Simulation summary

r2SCAN+rVV10 predicts that Ti₆BSi₂ (P6̄2m) has a density of states within about 0.2 eV of the Fermi level of 0.614 states/eV per atom.

r²SCAN gives CaAs2O6 (P-31m) a shear modulus (Hill average) of 73.60 GPa, a Young's modulus (Hill average) of 187.0 GPa, an elastic constant C11 of 330.9 GPa, an elastic constant C12 of 127.7 GPa and an elastic constant C13 of 61.24 GPa.

PBEsol gives HfIr₂Si₂ (I4/mmm) a formation energy of -0.9 eV/atom.

HSE06 gives LaRh2Si2N (I4/mmm) (+1.5% biaxial strain in the (100) plane) a volume of 16 Å³/atom.

PBEsol+SOC predicts that ZrTaGaC (P3̄m1) has a density of states within about 0.2 eV of the Fermi level of 0.303 states/eV per atom.

mTASK predicts that YGaN2 (I-42d) has a hole mass (harmonic mean over directions) of 1.165 m_e.

LDA predicts that ordered Mg₀.₂₅Cd₀.₇₅ZnZr (I4mm) (remark: doubtful: it includes the strain energy of another functional's geometry) has an energy of mixing from MgZrZn and CdZrZn in the P4/nmm structure of -21.12 meV/atom.

r²SCAN predicts that Mo7Ir (I4/mmm) (remark: without LO-TO splitting) has a highest zone-center phonon frequency of 255 cm-1.

PBEsol gives MnFe2Ni (P4/mmm) (at 2.5 GPa) (remark: doubtful) a net magnetic moment of 0.2 μB/atom.

PBEsol+SOC gives TaFeCoPb (F4̄3m) a density of states within about 0.2 eV of the Fermi level of 0.326 states/eV per atom, a largest spin moment on one atom of 1.268 μB and a largest orbital moment on one atom, in size of 0.075 μB.

r²SCAN gives titanium digermanide (TiGe₂) (P6₂22) a volume of 16 Å³/atom. Experimentally, TiGe2 (Fddd) has a volume of 15.97 Å³/atom (diffraction).

PET-OMat-S (machine-learned potential) gives YRuSi (P4/nmm) a lowest optical phonon at the zone centre (negative if imaginary) of 119.1 cm⁻¹.

GW (G0W0@r2SCAN) predicts that ordered Sn₀.₂₅Si₀.₇₅ (P3m1) (uniaxially strained by -3% along [0001]) (remark: doubtful) has a calculated smallest direct gap of 0.548 eV.

PBEsol+U+D3(BJ)-ATM predicts that tetragonal STO has a volume of 12 Å³/atom. When it is measured, the volume is 11.84 Å³/atom (diffraction).

MACE-MPA-0 (machine-learned potential) predicts that MnPt₂ (Immm) (remark: not the ground state; without LO-TO splitting) has a highest zone-center phonon frequency of 193 cm-1.

PBEsol+SOC predicts that ZrNbRe₂ (P4/mmm) (shear strain of +2.25% between the [100] and [001] directions) has a density of states within about 0.2 eV of the Fermi level of 0.605 states/eV per atom and a mean Fermi velocity of 5.134 10⁵ m/s.